First-principles data

At the DD-r2SCANH level, CaSnTe2 in R-3m shows a computed smallest valence-to-conduction band gap at the same k-point of 1.674 eV.

According to GGA-PBEsol, InGaAl3N5 in Imm2 has an electron effective mass of 0.24 m0.

According to PET-OMat-S (machine-learned potential), InGaZnO4 in R3m (+2% biaxial strain in the (0001) plane) has a Tr(κL)/3 at 300 K of 11.16 W/m·K, a phonon thermal conductivity perpendicular to the c-axis at 300 K of 12.69 W/m·K, a c-axis phonon thermal conductivity κph at T = 300 K of 8.112 W/m·K and an isotropic average of the lattice thermal conductivity tensor at 300 K in the absence of isotopic disorder of 11.32 W/m·K.

At the GGA-PBEsol level, Rb5KSOTe in P4mm shows an electron effective mass of 0.41 m0.

At the GGA-PBEsol level, delafossite silver aluminum oxide in R-3m (+3% shear strain between [0001] and [11-20]) shows an energy difference ΔE with respect to the unstrained lattice of 0.629 meV atom⁻¹ and a shearing stress of 0.615 GPa.

According to PET-OMAD-S+D3(BJ) (machine-learned potential), Ga2Al2As3Sb in C2 (-3% biaxial strain in the (001) plane, other dimensions held) has a softest optical mode frequency at q = 0 (negative if unstable) of 52.10 cm⁻¹.

At the HSE level, Sr2CoZnO2Se2 in P3m1 (-1.5% uniaxial strain along [11-20]) (remark: not the ground state) shows a computed electronic band gap of 2.58 eV.

According to HSE, InAl3N3As in P3m1 has a N(E) within ~0.2 eV of EF of 0.076 states/eV per atom.

According to PET-OMAD-S (machine-learned potential), L12 Pt3In (+0.8% biaxial strain in the (111) plane) has a volume per atom of 16.0 Å3/atom. Measurements on unstrained Pt3In (Pm-3m) find a volume of 15.86 Å³/atom (diffraction).

At the HSE level, Al4AsS3 in I4/mmm (+1.2% uniaxial strain along [001]) shows a N(E) within ~0.2 eV of EF of 0.297 states/eV per atom, an energy difference ΔE with respect to the unstrained lattice of 1.074 meV atom⁻¹ and a uniaxial stress (+ tensile, − compressive) of 1.473 GPa.

According to r²SCAN, Hf2NiAl3 in R-3m has a computed electronic band gap of 0.00 eV.

At the r²SCAN level, RuCoGa2 in P4/mmm shows an ab-plane electron-phonon resistivity at 300 K of 4.881 micro-ohm cm, a ρph(300 K) along c of 5.561 micro-ohm cm, an electron-phonon coupling strength λ of 0.125 and an electron mean free path at 300 K of 22.54 nm.

At the HISS level, CaLaZn4 in Imm2 shows a volume per atom of 22.4 Å3/atom.

At the GGA-PBEsol level, CsCl-type PdLi in Pm-3m (remark: without LO-TO splitting) shows a maximum zone-center phonon frequency (no LO-TO splitting) of 394 cm⁻¹.

At the HSE level, Hg4ZnSe2Te3 in R3m (-1% biaxial strain in the (11-20) plane) shows a computed electronic band gap of 0.00 eV.

At the BLYP level, SrCa2Au in P4mm shows a volume per atom of 35.7 Å3/atom.

According to DFT-LDA, Hf3SnSe8 in P-3m1 has a N(E) within ~0.4 eV of EF of 0.222 states/eV per atom and an E_mix (ref. SnSe2 and HfSe2, both P-3m1) of 46.93 meV atom⁻¹.

According to N12, AuNi2Sn in P4/mmm has a volume per atom of 14.3 Å3/atom.

According to r2SCAN+rVV10, NbIr3 in P63/mmc has a computed electronic band gap of 0.00 eV.

According to r²SCAN, InAlN2 in P3m1 (+1.6% uniaxial strain along [1-100]) (remark: without LO-TO splitting) has a maximum zone-center phonon frequency (no LO-TO splitting) of 721 cm⁻¹.

At the r²SCAN level, monoclinic hafnium dioxide in P21/c (+2% uniaxial strain along [001]) shows a softest optical mode frequency at q = 0 (negative if unstable) of 106.5 cm⁻¹, a Tr(κL)/3 at 300 K of 11.19 W/m·K and an isotropic average of the lattice thermal conductivity tensor at 300 K in the absence of isotopic disorder of 11.22 W/m·K. Measurements on unstrained HfO2 (monoclinic, P21/c) find a thermal conductivity of 1.67 W/(m K) (311 K).

According to rev-vdW-DF2, Ba3SrZn2As2Sb2 in Pm (remark: doubtful: it includes the strain energy of another functional's geometry) has an enthalpy of formation of -0.89 eV per atom.

According to HSE, Ba2CdBi2 in Cmc21 has an electron effective mass of 0.07 m0.

At the r²SCAN level, RbKCaPbO4 in P2/m shows an electron effective mass of 0.37 m0.